{"formula": "half-Heusler HfNiSi", "case": "[001] axis strained uniaxially by +2.25%", "xc": "RPBE", "remark": "without LO-TO splitting", "highest phonon wavenumber at q = 0 (without LO–TO splitting) [cm⁻¹]": 296}
{"formula": "Na2Te", "sg": "P6_3/mmc", "xc": "r2SCAN meta-GGA", "average volume per atom [Å³/atom]": 28, "experiment": "Na2Te (Fm-3m): volume = 32.42 Å³/atom (diffraction)"}
{"formula": "LiBSiO4", "sg": "I-4", "xc": "r2SCAN meta-GGA", "E_f [eV per atom]": -2.8}
{"formula": "Pb2SnTiO6", "sg": "P4/mmm", "xc": "DFT (PBEsol)", "theoretical Eg [eV]": 1.8}
{"formula": "ZnSnF6", "sg": "Pm", "case": "biaxial ε∥ = -3%, (100) plane", "xc": "DFT (PBE)", "unit-cell edge length a [Å]": 4.234, "unit cell dimension b [Å]": 5.517, "lattice parameter c [Å]": 4.899, "mass density [g/cm³]": 4.733, "mean nearest-neighbour (NN) spacing [Å]": 1.943, "d_min(Zn–first shell) [Å]": 1.838}
{"formula": "HfWCN", "sg": "P3m1", "xc": "PET-OMat-S (machine-learned potential)", "lowest optical-branch frequency at the BZ center (negative for an imaginary mode) [cm⁻¹]": 129.4}
{"formula": "HfTi2TaO8", "sg": "Cmmm", "xc": "DFT (PBEsol)", "total magnetic moment per atom [Bohr magnetons per atom]": 0.1}
{"formula": "3C-SiC", "sg": "F-43m", "case": "biaxial ε∥ = +1.5%, (001) plane", "xc": "PET-OMat-S (machine-learned potential)", "strain energy [meV/atom]": 6.013, "average in-plane stress (tensile positive) [GPa]": 6.003}
{"formula": "GeSc2Se2Te2", "sg": "R3m", "xc": "DFT-LDA", "remark": "doubtful: it includes the strain energy of another functional's geometry", "E_f [eV per atom]": -1.1}
{"formula": "HfTaC2", "sg": "P2/m", "case": "[100] axis strained uniaxially by +1.2%", "xc": "DFT (PBE)", "theoretical Eg [eV]": 0.0}
{"formula": "AlTaO4", "sg": "I-4m2", "xc": "DFT (PBE)", "VRH shear modulus G [GPa]": 72.23, "Young's modulus (Voigt–Reuss–Hill average) [GPa]": 191.2, "elastic stiffness coefficient c11 [GPa]": 368.8, "elastic stiffness coefficient c12 [GPa]": 112.2, "elastic stiffness coefficient c13 [GPa]": 122.4}
{"formula": "CdZnSe2", "sg": "Pmc21", "xc": "DFT (PBE)", "E_f [eV per atom]": -0.7}